Simulation summary

cubic Mn6ZnGaN2 in No. 225 was studied in LDA, where its atomic volume equals 10.0 Å³/atom.
orthorhombic Nb6BC3 in No. 38 was studied in PBEsol, where its atomic volume equals 11.9 Å³/atom.
rhombohedral NaBiAsBr in No. 160 was studied in PBE+D3(BJ), where its atomic volume equals 27.7 Å³/atom.
Within SevenNet-0 (machine-learned potential), tetragonal CaB2C2 in No. 140 is found to have an atomic volume of 10.7 Å³/atom.
Rh in Fm-3m was studied in PBE, where its atomic volume equals 14.1 Å³/atom. As measured, it has a volume of 13.75 Å³/atom (diffraction).
Within MACE-MPA-0 (machine-learned potential), orthorhombic HfSnO4 in No. 51 is found to have an atomic volume of 20.9 Å³/atom.
tetragonal SnGe3 in No. 115 was studied in rVV10, where its atomic volume equals 27.5 Å³/atom.
monoclinic IrCoGeSi in No. 4 was studied in PBE, where its atomic volume equals 13.1 Å³/atom.
Within EAM (force field), orthorhombic Fe3Co2 in No. 69 is found to have an atomic volume of 11.4 Å³/atom.
Within PBEsol, monoclinic Nb2ZrTiO8 in No. 6 is found to have an atomic volume of 10.6 Å³/atom.
Within r2SCAN, monoclinic gallium phosphide (GaP) in No. 12 is found to have an atomic volume of 20.4 Å³/atom. Experimentally, GaP (F-43m) has a volume of 20.24 Å³/atom (diffraction).
hexagonal Al2SeS in No. 186 was studied in LDA, where its atomic volume equals 22.4 Å³/atom.